Cl6TeTl2 (Fm-3m, #225), +1% uniaxial strain along [001] by GW (G0W0@PBE) → calculated lowest direct bandgap 3.651 eV
In4SSe5, sheet by DFT-PBE → electron affinity χ 5.73 eV
Nb2W5 intermetallic (C2/m, #12) by DFT-PBEsol → lattice parameter along the a axis 9.541 angstrom, b 4.499 angstrom, unit cell dimension c 5.277 angstrom, density 16.28 g/cm^3, mean nearest-neighbour distance 2.745 angstrom, lattice parameter β (conventional cell) 95.84 °
Ga3SbB2N6 (P3m1), on the lattice of Ga3AlB2N6 by rev-vdW-DF2 → mean density of states in a window of roughly ±0.4 eV centred on EF 0.264 states/eV per atom
Ti2Ga intermetallic (P6_3/mmc, #194), at 2.5 GPa by DFT (LDA) → lowest optical-branch frequency at the BZ center (negative for an imaginary mode) 109.8 1/cm
NiFe2 (Fm-3m) by DFT-PBEsol → volume 13.1 A^3/atom
L12 FeNi3 (Pm-3m, #221) by DFT-r2SCAN → volume 10.8 A^3/atom; vs observed: volume = 11.14 Å³/atom (diffraction)
CN4Nb3Zr2 (Immm, #71) by DFT-PBE → lattice parameter along the a axis 3.190 angstrom, b 4.480 angstrom, unit cell dimension c 16.03 angstrom, density 7.672 g/cm^3, mean nearest-neighbour distance 2.225 angstrom, d_min(Zr–first shell) 2.240 angstrom
ordered Al0.5Ga0.5P0.5As0.5 (I2_12_12_1, #24) by PET-OMat-S (machine-learned potential) → ΔHf -0.46 eV atom⁻¹
CuS (P42/mmc) by r2SCAN+D4 → mean density of states in a window of roughly ±0.2 eV centred on EF 0.382 states/eV per atom, ⟨vF⟩ 6.342 10⁵ m/s
Hg3PbSeTe3 (P4/mmm, #123) by DFT-PBE → mean density of states in a window of roughly ±0.2 eV centred on EF 0.470 states/eV per atom
ordered In0.5Ga0.5 (Pm-3m, #221) by WC (remark: doubtful) → ⟨vF⟩ 14.38 10⁵ m/s
lanthanum antimonide (La5Sb3) (P6_3/mcm, #193) by RPBE (remark: doubtful: it includes the strain energy of another functional's geometry) → ΔHf -0.99 eV atom⁻¹; vs observed: formation enthalpy = -853.7 kJ/mol, or -1.106 eV/atom (300 K, direct-reaction isoperibol calorimetry)
tantalum vanadium nitride (TaVN2) (P3m1, #156), at 4.5 GPa by DFT-PBEsol → mean density of states in a window of roughly ±0.2 eV centred on EF 0.397 states/eV per atom, ⟨vF⟩ 2.650 10⁵ m/s
AsB3Sb2 (Imm2, #44) by DFT-PBEsol → CBM effective mass 0.30 mₑ
beryllium cadmium mercury telluride (BeCd2HgTe4) (Pm, #6) by PBE0@PBE → calculated lowest direct bandgap 1.966 eV
ordered Ga0.5Al0.5As (P3m1, #156) by PET-OMAD-S (machine-learned potential) → volume 22.8 A^3/atom
ilmenite-type MgO3Sn by DFT-PBE → lowest optical-branch frequency at the BZ center (negative for an imaginary mode) 147.6 1/cm
TiMoCo2 intermetallic (Cmmm, #65) by AM05 → ΔHf -0.13 eV atom⁻¹
ordered CdS0.5Te0.5 (P-4m2, #115) by DFT-PBEsol → volume 29.0 A^3/atom
NbTe4 (P4/mcc) by DFT-r2SCAN → second-order elastic constant C44 14.98 GPa, ν (Hill average) 0.240, polycrystalline longitudinal elastic wave velocity vl 3.249 km/s, vt (polycrystal) 1.900 km/s, θD from the mean sound velocity 201.7 K
PtIrSi2 (Pmn21) by LDA (VWN) → calculated band gap 0.00 eV
GeSi2O6 (C222), +3% uniaxial strain along [010] by DFT-PBE → ΔE vs. the undeformed cell 3.476 meV/atom, applied uniaxial stress (σ > 0 for tension) 2.721 GPa
Al2As2GaP (P3m1, #156), -3.6% biaxial strain in the (0001) plane, other dimensions held by RPBE → calculated lowest direct bandgap 1.897 eV
chalcopyrite AgInS2 by DFT-r2SCAN → density 4.842 g/cm^3, mean nearest-neighbour distance 2.500 angstrom, lattice parameter along the a axis 5.892 angstrom, unit cell dimension c 11.33 angstrom, avg. NN distance at the In site (4 neighbors) 2.480 angstrom; vs observed: density = 5 g/cm³ (chalcopyrite, X-ray), a = 5.828, c = 11.19 Å (chalcopyrite, 298 K, low-temperature form)
CCl2Ti2 MXene by LDA (VWN) → mean density of states in a window of roughly ±0.2 eV centred on EF 0.324 states/eV per atom
wurtzite ZnS (P63mc), -2.4% biaxial strain in the (0001) plane by WC → volume 19.1 A^3/atom; vs observed: unstrained ZnS (P63mc): volume = 19.81 Å³/atom (diffraction)
lithium niobium molybdenum oxide (LiNbMoO6) (R3, #146) by PET-OMat-S (machine-learned potential) (remark: without LO-TO splitting) → highest Γ-point phonon frequency 906 1/cm
RuCoSi4 (R-3m), at 1.5 GPa by DFT-PBEsol → volume 13.5 A^3/atom
ordered InGa0.5Al0.5O3 (R3, #146) by MS2 (remark: doubtful: it includes the strain energy of another functional's geometry) → ΔHf -2.03 eV atom⁻¹
WMoSe4 (P-6m2), +1.5% biaxial strain in the (0001) plane by GFN1-xTB (tight binding) → lowest optical-branch frequency at the BZ center (negative for an imaginary mode) 18.55 1/cm
N4Si3 (Fd-3m, #227), on the lattice of Ge3N4 by DFT-PBE → CBM effective mass 0.40 mₑ; vs observed: N4Si3 (amorphous): electron mass = 0.5 m_e (film, approximate value)